[PW91] hcp Fe (P63/mmc), -1.5% uniaxial strain along [11-20] (remark: doubtful): volume = 10.2 Å³ per atom; vs measured: unstrained Fe (Im-3m): volume 11.73 Å³/atom (diffraction)
[MACE-MPA-0 (machine-learned potential)] GeSiC2 (P3m1): volume = 11.5 Å³ per atom
[DFT-LDA] zinc indium germanide (ZnInGe) (F-43m): formation energy = 0.20 eV per atom
[DFT-LDA] zirconium tantalum germanide (ZrTaGe2) (Pmm2): volume = 17.2 Å³ per atom
[GGA-PBEsol] intermetallic AuCuIn2 (P-3m1): density of states within about 0.2 eV of the Fermi level = 0.425 states/eV per atom, mean Fermi velocity = 10.11 10⁵ m/s
[DFT-LDA] lanthanum cobalt boride (LaCo2B2) (I4/mmm): calculated band gap = 0.00 eV; vs measured: band gap 0 eV (metallic, no gap)
[r²SCAN] tin titanium oxide (SnTiO2) (R-3m): mean Fermi velocity = 4.472 10⁵ m/s
[GGA-PBEsol] Ta (Fm-3m): volume = 18.2 Å³ per atom; vs measured: Ta (P-421m): volume 18.41 Å³/atom (diffraction)